Computed values

compound & space group & theory & remark & top zone-centre optical mode [cm-1] & lab value \\
\hline
rock-salt CdO & - & PBE+D3 & without LO-TO splitting & 249 & highest zone-centre phonon 262 cm⁻¹ (rocksalt, infrared measurements) \\
honeycomb Li₂IrO₃ & - & r²SCAN+D3 & without LO-TO splitting & 635 & highest zone-centre phonon 640 cm⁻¹ (powder, micro-Raman) \\
stannite-type Cu₂CoSnS₄ & - & optB88-vdW & without LO-TO splitting & 316 & - \\
Nb₂CAs MAX phase & P6₃/mmc & PET-MAD, harmonic, on a structure that the potential relaxed and DFT didn't & without LO-TO splitting & 535 & - \\
layered LiCoO2 & R-3m & GGA-PBE & without LO-TO splitting & 569 & highest zone-centre phonon 595 cm⁻¹ (rhombohedral layered, Raman spectroscopy) \\
2H-WSe₂ & - & vdW-DF-cx & without LO-TO splitting & 304 & highest zone-centre phonon 310 cm⁻¹ (resonant Raman scattering) \\
NaCl-type AgF & - & r²SCAN & without LO-TO splitting & 192 & zone-centre TO phonon 5.1 THz (NaCl structure) \\
hcp Mg & P63/mmc & r²SCAN+rVV10 & without LO-TO splitting & 266 & highest zone-centre phonon 7.23 THz (hcp, 290 K, Γ3+ mode, from force-constant fit to measured phonon data) \\
mohite (Cu₂SnS₃) & - & r²SCAN+rVV10 & without LO-TO splitting & 360 & - \\
zinc-blende GaSb & F4̄3m & r²SCAN+rVV10 & without LO-TO splitting & 227 & highest zone-centre phonon 226 cm⁻¹ (by Raman scattering, on a bulk sample) \\
monoclinic BiMnO₃ & C2/c & r²SCAN & without LO-TO splitting & 549 & highest zone-centre phonon 637 cm⁻¹ (at 300 K, by Raman spectroscopy, on a single crystal) \\
cubic double perovskite Ba₂MgWO₆ & - & PBE+U & without LO-TO splitting & 782 & highest zone-centre phonon 812 cm⁻¹ (powder, Raman) \\